First-principles data

With revTPSS, we obtain for L12 MnPt₃ (Pm-3m, cubic) a cell volume per atom of 14.6 Å^3/atom. Experiment gives it a volume of 14.80 Å³/atom (diffraction).
With PET-OMAD-S+D3(BJ) (machine-learned potential), we obtain for BiSF (P4/nmm, tetragonal) a bulk modulus B_0 of 107 GPa.
With PBEsol, we obtain for Ca₃Cu₂Hg₂P₄ (P-3m1, trigonal) a cell volume per atom of 19.7 Å^3/atom.
With HSE06+D3(BJ), we obtain for Ca₃Fe₂O₅Br₂ (I4/mmm, tetragonal) (-4.5% biaxial strain in the (001) plane) (remark: doubtful: the k-mesh, or the interpolation on it, may be too coarse) a maximum site-projected spin moment of 4.132 μB.